r2SCAN meta-GGA run on Al6P5As [P-4m2] finished: average electron effective mass = 0.32 mₑ
DFT-LDA run on Zn2Si [Fm-3m] finished: atomic volume = 15.9 Å^3/atom
DFT (PBEsol) run on ZnMoN2 [P6_3mc], ε_biax = +2% in the (10-10) plane finished: lowest zone-center optical phonon frequency (negative if imaginary) = 62.17 cm⁻¹
vdW-DF3-opt2 run on Rh3In [I4/mmm], on the lattice of Pd3In finished: electronic DOS in a window of about ±0.2 eV centered on the Fermi energy = 1.177 states/eV per atom, Fermi-surface average of vF = 1.688 10⁵ m/s
HSE06 hybrid DFT run on hexagonal ZnTe [P6_3mc], under uniaxial strain of +4.5% in the [0001] direction, other dimensions fixed finished: calculated Eg^dir = 1.884 eV [lab value: ZnTe (P63mc): band gap 2.3 eV (nanostructure, micro-photoluminescence of single nanowires at room temperature)]
WC run on HfTaPt4 [Cmmm] finished: electronic DOS in a window of about ±0.4 eV centered on the Fermi energy = 0.403 states/eV per atom
r2SCAN meta-GGA run on MgCd3S3Se [P3m1], ε_biax = -1.2% in the (0001) plane finished: unit cell dimension a = 4.121 Å, unit-cell edge length c = 13.73 Å, ρ = 4.415 g/cm^3, average nearest-neighbor distance = 2.527 Å, smallest first-neighbour distance of sulfur = 2.483 Å, largest S–ligand distance in the first coordination shell = 2.547 Å
DFT (PBEsol) run on Y3Sb2Se [C2/m] finished: electronic DOS in a window of about ±0.4 eV centered on the Fermi energy = 0.317 states/eV per atom
HSE06 hybrid DFT run on In5AlGa2N8 [Cm] finished: calculated electronic band gap = 1.22 eV
DFT (PBEsol) run on Sr2Ge4Te5S [C2/m] finished: lowest zone-center optical phonon frequency (negative if imaginary) = -105.1 cm⁻¹
HSE06 hybrid DFT run on K2NiF4-type Sr2MnO4, +2.4% (100) biaxial strain, out-of-plane dimension fixed (remark: not the ground state) finished: max. atomic spin moment ms = 2.689 Bohr magnetons, E_strained − E_unstrained = 13.76 meV/atom, mean biaxial stress (tension positive) = 6.731 GPa [lab value: unstrained Sr2MnO4 (K2NiF4 type, I4/mmm): ordered moment 2.42 μB (for Mn, along c, neutron diffraction)]
r2SCAN+D3(BJ) run on F [R-3m], at 4.5 GPa (remark: without LO-TO splitting) finished: maximum zone-center phonon frequency (no LO-TO splitting) = 1035 cm⁻¹
DFT (PBEsol) run on pyrochlore Lu2Ti2O7, uniaxial strain ∥ [001]: +1% (remark: without LO-TO splitting) finished: maximum zone-center phonon frequency (no LO-TO splitting) = 784 cm⁻¹
HSE06 hybrid DFT run on HfV3P2 [I4mm], ε_biax = +1.5% in the (110) plane finished: atomic volume = 14.1 Å^3/atom
r2SCAN meta-GGA run on MgZr [P-3m1] finished: atomic volume = 23.3 Å^3/atom
r2SCAN meta-GGA run on ZrRh2Ni [P4/mmm] finished: ρ = 10.22 g/cm^3, average nearest-neighbor distance = 2.714 Å, unit cell dimension a = 3.928 Å, unit-cell edge length c = 3.745 Å, mean bond length between the Zr site and its 12 nearest neighbours = 2.735 Å
AK13 run on scheelite-type YAsO4 [I4_1/a] finished: ε∞ (isotropic average) = 3.570, long-wavelength index of refraction (isotropic average) = 1.889, optical birefringence (extraordinary minus ordinary) = -0.037
rSCAN run on NaCl-type NaBr, uniaxial strain ∥ [110]: -1% finished: hole eff. mass (directional harmonic avg.) = 1.008 mₑ
rev-vdW-DF2+SOC run on Mn2SnS4 [Cmmm], +2.25% shear strain between [010] and [100] (remark: doubtful: the gap is so narrow that the bands may be crossed or inverted) finished: calculated electronic band gap = 0.05 eV
WC run on Sr2FeAuP2 [P-6m2] (remark: not the ground state) finished: atomic volume = 21.7 Å^3/atom
PET-OMAD-S (machine-learned potential) run on Ta2CrIr [P4/mmm], -3.6% (001) biaxial strain, out-of-plane dimension fixed finished: E_strained − E_unstrained = 69.17 meV/atom, mean biaxial stress (tension positive) = -21.84 GPa
HSE06 hybrid DFT run on IrSbTe [P2_13] finished: ΔHf = -0.61 eV per atom
EAM (force field) run on Ti4TaAg3 [P4/mmm] (remark: without LO-TO splitting) finished: maximum zone-center phonon frequency (no LO-TO splitting) = 227 cm⁻¹
rVV10 run on GeC2O4 [C2/c] (remark: doubtful) finished: average electron effective mass = 3.74 mₑ
r2SCAN meta-GGA run on MgTiCu4 [Cmmm] finished: ΔHf = -0.08 eV per atom
TPSSh run on CuHg2AlSe4 [I-42m] finished: calculated electronic band gap = 0.60 eV
HSE06 hybrid DFT run on B3P2Sb [P3m1], ε_biax = +0.5% in the (0001) plane finished: atomic volume = 13.7 Å^3/atom
PET-OMAD-S (machine-learned potential) run on ZrTiGe [P4/nmm] finished: atomic volume = 17.7 Å^3/atom
DFT-LDA run on ordered Mg0.5Cd0.5O [Pmmn] finished: calculated electronic band gap = 1.04 eV
TASK run on La2Al2Se [C2/m] finished: calculated electronic band gap = 0.00 eV
DFT (PBEsol) run on CuIn [C2/m] finished: electrical resistivity at 300 K = 6.8 uOhm cm
DFT (PBEsol) run on ZrN [P-62m], +2.4% (0001) biaxial strain, out-of-plane dimension fixed (remark: without LO-TO splitting) finished: maximum zone-center phonon frequency (no LO-TO splitting) = 620 cm⁻¹